Calculated properties

At the r²SCAN+rVV10 level, Bi4SeS2 (space group R-3m, no. 166) shows an average Bader volume per Bi atom of 29.2 Å^3, an average Bader volume per Se atom of 29.9 Å^3 and an average Bader volume per S atom of 28.6 Å^3.
According to r²SCAN+rVV10, AgTeSe3 (space group C2/m, no. 12) has a stiffness coefficient c46 of 5.3 GPa.
At the DFT (r2SCAN) level, Cs2K2TeO5 (space group P4_2/mnm, no. 136) shows an electron effective mass m* of 0.52 mₑ.
According to r²SCAN+U, CsCeMo2O8 (space group P-3m1, no. 164) has a DOS effective mass md* of the conduction band of 2.4 mₑ, a NC (300 K) of 9.2e+19 per cm³, a separation between the lowest conduction band and the next one of the same spin of 0.00 eV, a spin splitting between the conduction band edges of 0.04 eV, a m*_DOS,h of 25 mₑ and an effective density of states for holes at T = 300 K of 3.1e+21 per cm³.
At the DFT (r2SCAN) level, Ba2MgReO6 (space group Fm-3m) shows an ε2^inter(0.5 eV) of 1.3, an ε2^inter(0.75 eV) of 0.18, an ε2^inter(1 eV) of 0.02, an ε2^inter(1.25 eV) of 0.00, an ε2^inter(1.5 eV) of 0.00 and an ε2^inter(2 eV) of 0.00.
At the hybrid DFT (HSE06) level, Ag2PbAuBr8 (space group P2/m, no. 10) shows a calculated band gap of 0.00 eV.
At the DFT (r2SCAN) level, Sc3AsS2 (space group P-3m1) shows a ⟨ε2^inter⟩ (800–2500 nm) of 4.9.
At the DFT (r2SCAN) level, Ti3NiZn2 (space group P4mm, no. 99) shows a K0 of 134 GPa.
According to r²SCAN+rVV10, NiN2S2 (space group C2/m) (remark: elastically unstable) has a density of 2.78 g/cc.
According to DFT (r2SCAN), SrCu2Ge2 (space group I4/mmm, no. 139) has a reflection dip wavelength λ_dip of 660 nm and a R_min at the reflectivity dip of 33 %.
At the hybrid DFT (HSE06) level, LiAgMnCl6 (space group P-31c, no. 163) shows a calculated direct gap Eg^dir of 0.99 eV.
At the DFT (r2SCAN) level, Al2O3 (space group P21/c) shows a calculated direct gap Eg^dir of 5.33 eV. In the lab, Al2O3 (R-3c) shows a band gap of 8.8 eV.
According to DFT (r2SCAN), Sr2Ag12Ga5 (space group R-3m) has a real relative permittivity (n² − k²) at 633 nm of -18 and an imaginary permittivity ε″ at 633 nm of 13.
At the r²SCAN+rVV10 level, C9H12O3S (space group P2_1, no. 4) shows an average C Bader charge of 0.24 e, an average H Bader charge of 0.10 e, an average O Bader charge of -1.19 e and an average S Bader charge of 0.22 e.
According to DFT (r2SCAN), Hf3PdZn2 (space group P4mm, no. 99) has an average Hf Bader charge of 1.01 e, an average Pd Bader charge of -1.19 e and an average Zn Bader charge of -0.77 e.
According to DFT (r2SCAN), Hf4In5Ga2 (space group P2/m, no. 10) has a Hf 5d PDOS at EF (states/eV/Hf atom) of 0.65, an In 5s PDOS at EF (states/eV/In atom) of 0.022, an In 5p PDOS at EF (states/eV/In atom) of 0.12, a Ga 4s PDOS at EF (states/eV/Ga atom) of 0.017 and a Ga 4p PDOS at EF (states/eV/Ga atom) of 0.14.